Simulation summary

| Compound | Symmetry | System | Functional | Remark | Result | lab value |
|---|---|---|---|---|---|---|
| VTaO$_5$ | Pnma, no. 62 | substitutional aluminum impurity at the vanadium site (Al$_\text{V}$), 1 in 4 | PBEsol+SOC | - | net spin moment of the cell 1.908 μB; largest spin moment on one atom 0.217 μB; largest orbital moment on one atom, in size 0.002 μB | - |
| GaAgTe$_2$ | R3m, no. 160 | neutral tellurium-site vacancy (V$_\text{Te}$) (next to 1 Ag and 3 Ga), 28-atom cell, from the pure elements | r2SCAN+SOC | - | defect formation energy 2.66 eV | - |
| wurtzite InAs | - | - | DFT (r2SCAN) | - | energy of formation -0.38 eV/atom | InAs (F-43m): formation enthalpy -58.6 kJ/mol (298 K) |
| hexagonal LaH$_3$O$_3$(0001) slab | - | 5.7 Å film | MS1 | - | surface energy 0.59 J/m2 | - |
| Ti2InN | R-3m | Al substituting for In, 1 in 7 | mBEEF | doubtful: it includes the strain energy of another functional's geometry | substitution energy -0.30 eV | - |
| Ga$_2$Hf$_5$Sb | Fmmm, no. 69 | neutral antimony on the gallium site (Sb$_\text{Ga}$), 32-atom cell | DFT-PBEsol | - | density of states within about 0.4 eV of the Fermi level 0.878 states/eV per atom | - |
| Zr$_4$ZnC$_2$Bi | P-6m2, no. 187 | neutral zirconium on the bismuth site (Zr$_\text{Bi}$), 32-atom cell, from the pure elements | DFT (r2SCAN) | - | defect formation energy 1.06 eV | - |
| Ag1 Mo1 Zr6 (100) | C2/m, No. 12 | 11.6 Å film | DFT (r2SCAN) | - | density of states within about 0.2 eV of the Fermi level 0.958 states/eV per atom | - |
| FeCaBaN$_2$ | C2/m, no. 12 | - | DFT-PBEsol | not the ground state | volume 18.5 Å³/atom | - |
| PtTiHfS$_6$ | P3m1, no. 156 | neutral platinum self-interstitial (Pt$_\text{i}$), 36-atom cell | optB88-vdW | - | calculated gap between filled and empty levels 0.082 eV | - |
| TlSe-type InKS$_2$ | I4/mcm, no. 140 | - | hybrid DFT (HSE06) | - | lattice constant a 7.875 Å; lattice constant c 6.729 Å; density 3.470 g/cm³; mean distance to the nearest neighbour 2.710 Å; shortest distance between two atoms 2.491 Å | a = 7.769, c = 6.672 Å (TlSe type, 298 K) |
| Ga$_2$AgLa$_2$(100) slab | P4/mbm, no. 127 | 7.1 Å film | DFT (r2SCAN) | - | density of states within about 0.2 eV of the Fermi level 1.065 states/eV per atom | - |
| MgPb2S2Se | I4/mmm | Sb substituting for Se, 1 in 5 | hybrid DFT (HSE06) | doubtful | net spin moment of the cell 1 μB | - |
| Zn$_3$Mg$_5$O$_8$ | F222, no. 22 | neutral fluorine interstitial defect (F$_\text{i}$), 32-atom cell | hybrid DFT (HSE06) | - | calculated widest gap near the Fermi level 3.144 eV; calculated gap between filled and empty levels 3.144 eV; net spin moment of the cell 1 μB; largest spin moment on one atom 0.663 μB | - |
| InGa2Al2B3P8 | P2 | - | MACE-MPA-0 (machine-learned potential) | - | energy of formation -0.19 eV/atom | - |
| NiFe$_2$ | Cmcm, no. 63 | - | PET-OMat-S (machine-learned potential) | - | shear modulus (Hill average) 52.19 GPa; Young's modulus (Hill average) 140.7 GPa; Poisson's ratio (Hill average) 0.348; longitudinal speed of sound in a polycrystal 5.215 km/s; transverse speed of sound in a polycrystal 2.517 km/s; elastic Debye temperature 373.7 K | NiFe2 (alloy, Fm-3m): Debye temperature 372.7 K (from elastic constants, from ultrasonic elastic constants at 298 K) |